{"compound": "PtPdAu2", "space_group": "P2/m", "system": "+1.5% uniaxial strain along [100]", "method": "EAM (force field)", "volume [Å³ per atom]": 16}
{"compound": "PtPdZr2GeSi", "space_group": "No. 25", "method": "DFT (PBE)", "volume [Å³ per atom]": 19}
{"compound": "ordered Ta0.5Nb0.5P", "space_group": "No. 25", "system": "-0.5% strain applied along the [100] axis", "method": "PET-OMat-S (machine-learned potential)", "volume [Å³ per atom]": 16}
{"compound": "ordered Cd0.4Zn0.6S0.6Se0.4", "space_group": "No. 160", "system": "-1.6% equibiaxial strain in (0001)", "method": "SevenNet-0 (machine-learned potential)", "volume [Å³ per atom]": 23}
{"compound": "ordered Hf0.5Zr0.5S2", "space_group": "No. 115", "method": "PET-OMat-S (machine-learned potential)", "volume [Å³ per atom]": 21}
{"compound": "Sr2CuTl2O6", "space_group": "Cmce", "system": "-0.8% uniaxial strain along [010]", "method": "DFT (PBEsol)", "volume [Å³ per atom]": 14}
{"compound": "YbScSi2", "space_group": "Amm2", "system": "+0.75% biaxial strain in the (100) plane", "method": "DFT (PBE)", "volume [Å³ per atom]": 21}
{"compound": "hexagonal BaTiO3", "space_group": "P63/mmc", "experiment": "volume = 13.21 Å³/atom (296 K, diffraction)", "method": "PET-MAD-S 1.6 (machine-learned potential)", "volume [Å³ per atom]": 13}
{"compound": "ZnCuMgO3", "space_group": "No. 8", "system": "pressure: 8 GPa", "method": "DFT (PBEsol)", "volume [Å³ per atom]": 10}
{"compound": "ordered ZnS0.5Se0.5", "space_group": "No. 160", "method": "PET-OMat-S (machine-learned potential)", "volume [Å³ per atom]": 22}
{"compound": "ordered ZnSn0.5Si0.5O3", "space_group": "No. 14", "method": "DFT (r2SCAN)", "volume [Å³ per atom]": 10}
{"compound": "L12 Fe3Pt", "space_group": "Pm-3m", "experiment": "volume = 12.97 Å³/atom (diffraction)", "method": "DFT (PBEsol)", "volume [Å³ per atom]": 13}